Task: estimate the r2SCAN result for cubic barium zirconate.
Answer: average electron effective mass 0.50 m0

Task: estimate the revPBE result for Nb2W3C2N3 in Pm (+3% biaxial strain in the (010) plane).
Answer: density of states within about 0.2 eV of the Fermi energy 0.166 states/eV per atom

Q: What does r2SCAN give for intermetallic TiNbCuAl$_5$ in #123?
A: The density of states within about 0.2 eV of the Fermi energy is 0.675 states/eV per atom.

Measurements on unstrained PbTiO3 (tetragonal perovskite, P4mm) find a highest zone-centre phonon of 626.8 cm⁻¹ (ceramic, 300 K, unpolarised Raman).
Q: What does PET-OMAD-S (machine-learned potential) give for tetragonal lead titanate (+1.5% uniaxial deformation along [100]) (remark: without LO-TO splitting)?
A: The highest optical phonon frequency at Γ is 624 cm⁻¹.

When MoSSe (P3m1) is measured, the optical gap is 1.68 eV (film, 1 layer, photoluminescence).
Task: estimate the GW (G₀W₀@PBE) result for MoSSe in P-3m1 (-4.5% biaxial strain in the (0001) plane) (remark: doubtful).
Answer: calculated VBM–CBM gap 1.21 eV

Q: What does r2SCAN give for Zr$_4$WSi$_5$ (zirconium tungsten silicide) in #166 (at 4 GPa)?
A: The volume change is -2.883 %.

Q: What does SevenNet-l3i5 (machine-learned potential) give for Hg$_5$Se$_2$Te$_3$ in #160 (+2% biaxial strain parallel to (001))?
A: The volume is 35.4 Å³ per atom.

Q: What does MACE-MPA-0 (machine-learned potential) give for V4ZnPbC2 in P-6m2?
A: The Voigt–Reuss–Hill shear modulus is 67.47 GPa, the isotropic Young's modulus in the Voigt–Reuss–Hill (VRH) scheme is 177.3 GPa, the elastic stiffness coefficient c$_{11}$ is 271.5 GPa, the elastic stiffness coefficient c$_{12}$ is 109.2 GPa, the elastic stiffness coefficient c$_{13}$ is 111.7 GPa and the elastic stiffness coefficient c$_{33}$ is 226.5 GPa.

Q: What does PW91 give for EuTiO3 in Pm-3m (+2.4% biaxial strain in the (110) plane)?
A: The calculated VBM–CBM gap is 0.00 eV.

Q: What does PET-OMat-S (machine-learned potential) give for GeSiC in #156?
A: The volume is 14.2 Å³ per atom.

Q: What does WC give for a freestanding sheet of VSnS$_4$ (vanadium tin sulfide)?
A: The workfunction is 5.92 eV.

Task: estimate the PBEsol result for a sheet of CoF2.
Answer: workfunction 5.85 eV

Experimentally, CoFe (Pm-3m) at ambient pressure has a volume of 11.66 Å³/atom (diffraction).
Q: What does MACE-MPA-0 (machine-learned potential) give for intermetallic CoFe in #65 (at 6 GPa)?
A: The volume is 11.3 Å³ per atom.

Task: estimate the r2SCAN result for zincblende SiSn (remark: without LO-TO splitting).
Answer: highest optical phonon frequency at Γ 349 cm⁻¹

Q: What does WC give for Bi$_2$InGaO$_6$ (bismuth indium gallium oxide) in #187 (at 3 GPa)?
A: The hole conductivity effective mass (directional harmonic mean) is 1.329 m0.

Task: estimate the PBE result for alpha-hafnium.
Answer: density of states within about 0.2 eV of the Fermi energy 0.797 states/eV per atom and average electron speed at the Fermi level 3.647 10⁵ m/s

Q: What does PBE0 give for ScAgBr$_4$ (scandium silver bromide) in #10?
A: The calculated VBM–CBM gap is 3.34 eV.

Q: What does r2SCAN give for NaLiMg$_2$F$_6$ (sodium lithium magnesium fluoride) in #38 (under biaxial strain of +2% in the (100) plane, other dimensions fixed)?
A: The nearest-neighbor distance averaged over all atoms is 2.011 angstrom, the minimum first-shell distance around Li is 1.979 angstrom and the longest center-to-vertex distance in the Li coordination polyhedron is 1.979 angstrom.

Task: estimate the PBEsol result for PbFe$_2$TiO$_6$ (lead iron titanium oxide) in #146 (+1% biaxial strain parallel to (0001)).
Answer: maximum spin magnetic moment on a single atom 3.647 μ_B, E$_{strained}$ − E$_{unstrained}$ 1.750 meV/atom and average in-plane normal stress (+ tensile, − compressive) 2.856 GPa

Q: What does PBEsol give for Cd$_3$SeTe$_2$ in #21?
A: The density of states within about 0.2 eV of the Fermi energy is 0.009 states/eV per atom.

Task: estimate the PBEsol result for InGa$_2$Al$_2$Sb$_5$ (indium gallium aluminum antimonide) in #160.
Answer: volume 30.1 Å³ per atom

Task: estimate the PBEsol result for VCoSi in F-43m.
Answer: hole conductivity effective mass (directional harmonic mean) 0.670 m0

As measured, HfC (Fm-3m) has a density of 12.7 g/cm³ (ceramic, 298 K) and a = 4.619 Å (NaCl type, 293 K).
Q: What does PBE give for rocksalt hafnium carbide in #225?
A: The mass per unit volume is 12.61 g/cm³, the nearest-neighbor distance averaged over all atoms is 2.324 angstrom, the lattice parameter a is 4.647 angstrom and the C-site bond length averaged over the 6 nearest neighbours is 2.324 angstrom.

Q: What does LDA give for Zr$_2$TiS$_3$Se$_3$ in #156?
A: The formation enthalpy is -1.42 eV atom⁻¹.

As measured, LiH (Fm-3m) has a volume of 8.16 Å³/atom (diffraction).
Task: estimate the r2SCAN result for LiH in Fm-3m.
Answer: volume 8.2 Å³ per atom

Task: estimate the SevenNet-0 (machine-learned potential) result for ScInGa$_2$O$_6$ (scandium indium gallium oxide) in #146 (-1% uniaxial deformation along [1$\bar{1}$00]).
Answer: volume 11.2 Å³ per atom

Q: What does PBE give for Pb2ScTaO6 in Pmm2?
A: The lattice parameter a is 4.046 angstrom, the unit-cell parameter b is 8.197 angstrom, the unit-cell edge length c is 4.280 angstrom, the mass per unit volume is 8.613 g/cm³ and the nearest-neighbor distance averaged over all atoms is 2.061 angstrom.

Measurements on HfO2 (phase not stated) find a smallest direct gap of 5.9 eV.
Task: estimate the GW (G₀W₀@PBE) result for cubic hafnium oxide.
Answer: calculated minimum direct band gap 5.515 eV

Task: estimate the PET-OMat-S+D3(BJ) (machine-learned potential) result for GaAl6As6Sb in R3m (-0.5% biaxial strain in the (0001) plane).
Answer: E$_{strained}$ − E$_{unstrained}$ 0.558 meV/atom and average in-plane normal stress (+ tensile, − compressive) -0.751 GPa

Task: estimate the revPBE result for Ga$_3$PAsSb in #44.
Answer: calculated VBM–CBM gap 0.40 eV

Task: estimate the SevenNet-l3i5 (machine-learned potential) result for Na$_2$ZnVO$_4$ (sodium zinc vanadium oxide) in #187.
Answer: Voigt–Reuss–Hill shear modulus 13.51 GPa, isotropic Young's modulus in the Voigt–Reuss–Hill (VRH) scheme 37.92 GPa, elastic stiffness coefficient c$_{11}$ 109.5 GPa, elastic stiffness coefficient c$_{12}$ 101.9 GPa, elastic stiffness coefficient c$_{13}$ 44.03 GPa and elastic stiffness coefficient c$_{33}$ 61.99 GPa

Task: estimate the PBEsol result for SnWO$_5$ (tin tungsten oxide) in #6.
Answer: lowest zone-center optical phonon frequency (negative if imaginary) -117.5 cm⁻¹